{"compound": "C40 chromium disilicide", "space_group": "P6222, hexagonal", "system": "+1.5% biaxial strain parallel to (0001)", "method": "HSE06", "calculated energy gap [eV]": 1.38, "measured": "unstrained CrSi2 (C40 hexagonal, P6222): band gap 0.35 eV (indirect)"}
{"compound": "NiAs-type BaO", "space_group": "P63/mmc", "system": "on the lattice of RaO", "method": "HSE06", "calculated energy gap [eV]": 3.75, "measured": "unstrained BaO (phase not stated): band gap 3.98 eV (2 K, direct, at X)"}
{"compound": "orthorhombic P2S3 (diphosphorus trisulfide)", "space_group": "Pnma, orthorhombic", "method": "HSE06+D3(BJ)", "calculated energy gap [eV]": 1.42}
{"compound": "monoclinic Li4CdN2", "space_group": "C2/m, monoclinic", "system": "+2.4% (0001) biaxial strain, out-of-plane dimension fixed", "method": "HSE06", "calculated energy gap [eV]": 1.56}
{"compound": "trigonal Pt2Ga2Sn", "space_group": "P-3m1, trigonal", "method": "PBEsol", "calculated energy gap [eV]": 0.00}
{"compound": "tetragonal Hf5Zn3", "space_group": "P4/mmm, tetragonal", "system": "-3% (001) biaxial strain, out-of-plane dimension fixed", "method": "r2SCAN", "calculated energy gap [eV]": 0.00}
{"compound": "CsCl-type MnPd", "method": "r2SCAN", "remark": "not the ground state", "calculated energy gap [eV]": 0.00, "measured": "MnPd (P4/mmm): band gap 0 eV (metallic, no gap)"}
{"compound": "tetragonal InSe (indium monoselenide)", "space_group": "I4/mmm, tetragonal", "method": "MS0", "calculated energy gap [eV]": 0.00, "measured": "InSe (γ): band gap 1.25 eV (direct, bulk)"}
{"compound": "cubic VMnFeMg", "space_group": "F-43m, cubic", "method": "r2SCAN-L", "remark": "doubtful", "calculated energy gap [eV]": 0.00}
{"compound": "2H-WTe2", "space_group": "P63/mmc", "system": "at 2 GPa", "method": "DD-RSH-CAM", "calculated energy gap [eV]": 1.06, "measured": "WTe2 (Pmn21): band gap 0.07 eV (nanostructure, 1 layer, micro-focus laser ARPES at 30-40 K)"}
{"compound": "rhombohedral Sc2FeCo3", "space_group": "R-3m, rhombohedral", "system": "-0.8% biaxial strain parallel to (0001)", "method": "PBEsol+DMFT", "calculated energy gap [eV]": 0.00}
{"compound": "tetragonal MgBi2O6", "space_group": "P42/mnm, tetragonal", "system": "+1.5% [110] uniaxial strain", "method": "HSE06", "calculated energy gap [eV]": 1.01, "measured": "unstrained MgBi2O6 (P42/mnm): optical gap 1.8 eV (diffuse reflectance)"}